First-principles data

Cs2MgSnSe4 (space group No. 121) | r²SCAN-L | harmonic average of the effective mass of holes over crystal directions 0.760 m_e
ZrNi8 (space group No. 139), AFM stacking of FM (001) layers | TASK | D(E) averaged from about 0.4 eV below to about 0.4 eV above EF 1.430 states/eV per atom | largest local magnetic moment (spin contribution) 0.049 μ_B
LiMnBi (space group P4/nmm) | TASK | largest local magnetic moment (spin contribution) 4.381 μ_B
Lu2ScAlO6 (space group C2/m) | r²SCAN+D3(BJ)-ATM | effective mass of electrons 0.62 m_e
Ni3Cu (space group No. 59) | MS-B86bl | D(E) averaged from about 0.4 eV below to about 0.4 eV above EF 1.007 states/eV per atom | spin polarisation of the electronic states near the Fermi level -59.94 % | largest local magnetic moment (spin contribution) 0.656 μ_B
TiAg3 (space group No. 225) | RPA@PBEsol (remark: doubtful: it includes the strain energy of another functional's geometry) | heat of formation 0.10 eV/atom
Mo4SnSTe9 (space group No. 8) | LDA | D(E) averaged from about 0.4 eV below to about 0.4 eV above EF 0.373 states/eV per atom
UBC (uranium borocarbide) (space group No. 63), (001) plane strained biaxially by +0.8% | HSE | calculated band gap Eg 0.00 eV
ZnGa4As4S (space group No. 160) | HSE | calculated band gap Eg 1.49 eV
Hg3Zn3Se4Te2 (space group No. 156), (0001) plane strained biaxially by +2% | PET-MAD-S 1.6 (machine-learned potential) | volume per atom 28.7 Å3/atom
La8P4Se2S (space group No. 12), uniaxial strain ε = -2.4% along [010] | r²SCAN | longest La–X distance (X = first-shell neighbor) 3.055 angstrom | average lateral strain 0.362 %
Ni2GeSe4 (space group No. 227) | LDA | volume per atom 18.8 Å3/atom
Ge2Bi2Te5 (space group Cm) | evGW0@PBEsol | calculated smallest direct gap 0.632 eV
Sr4TiCoO8 (space group No. 65), at a pressure of 12 GPa | GGA-PBEsol | D(E) averaged from about 0.4 eV below to about 0.4 eV above EF 0.320 states/eV per atom | spin polarisation of the electronic states near the Fermi level -69.50 % | largest local magnetic moment (spin contribution) 0.677 μ_B
Sr2CuMn3P4 (space group No. 115) | r²SCAN | net magnetic moment μ 1.31 Bohr magnetons per atom
Bi5P, sheet | GGA-PBEsol | heat of formation 0.24 eV/atom
ReMoSe4 (space group No. 35) | rev-vdW-DF2 | volume per atom 20.7 Å3/atom
CdZnTe2 (space group No. 33), uniaxial strain ∥ [001]: -3.6%, transverse dimensions constant | BLYP+D3(BJ) | effective mass of electrons 0.08 m_e
rhombohedral ScCuO2 | HSE (remark: doubtful) | harmonic average of the effective mass of holes over crystal directions 3.489 m_e
chalcopyrite silver indium telluride | r²SCAN+D3(BJ)-ATM | volume per atom 33.6 Å3/atom; vs observed: volume 33.02 Å³/atom (diffraction)
Nb5Se2 (space group No. 139) | HSE06+D3(BJ) | softest optical mode frequency at q = 0 (negative if unstable) 21.96 cm-1
Ta2MoS4Se2 (space group No. 187), (0001) plane strained biaxially by -3% | HSE | calculated band gap Eg 0.00 eV
Ni2AgCuSn4 (space group No. 164) | HSE | volume per atom 18.8 Å3/atom
Fe3Sn2 (space group No. 166), at a pressure of 6 GPa | r²SCAN | D(E) averaged from about 0.2 eV below to about 0.2 eV above EF 0.443 states/eV per atom | spin polarisation of the electronic states near the Fermi level -11.99 % | largest local magnetic moment (spin contribution) 2.383 μ_B; vs observed: Fe3Sn2 (rhombohedral, R-3m) at ambient pressure: ordered moment 2.02 μB (for Fe, 4.2 K)
Cs2GeF6 (cesium hexafluorogermanate) (space group No. 225) | WC | calculated band gap Eg 6.50 eV
LiZrCoSi (space group No. 215) | MGGAC | D(E) averaged from about 0.4 eV below to about 0.4 eV above EF 0.264 states/eV per atom | spin polarisation of the electronic states near the Fermi level 14.28 % | largest local magnetic moment (spin contribution) 1.545 μ_B
AgAuNiBi (space group No. 156) | PET-OMat-S (machine-learned potential) | volume per atom 19.9 Å3/atom
PtCu6In (space group No. 187) | PET-OMat-S (machine-learned potential) | elastic stiffness constant C11 136.3 GPa | elastic stiffness constant C12 162.4 GPa | elastic stiffness constant C13 97.99 GPa | elastic stiffness constant C33 218.4 GPa | elastic stiffness constant C44 26.63 GPa
CsTlRuBr6 (space group F-43m) | r²SCAN | volume per atom 32.2 Å3/atom
Ni8PdAu3 (space group No. 187) | GGA-PBEsol | volume per atom 12.7 Å3/atom
CCl4 (carbon tetrachloride) (space group No. 43) | r²SCAN+D3(BJ) | a 10.54 angstrom | b-axis length 18.70 angstrom | cell length c 5.298 angstrom | crystal density 1.958 g/cm3 | mean NN distance 1.768 angstrom
Cu2GaAlS4 (space group I-4) | GGA-PBEsol | effective mass of electrons 0.18 m_e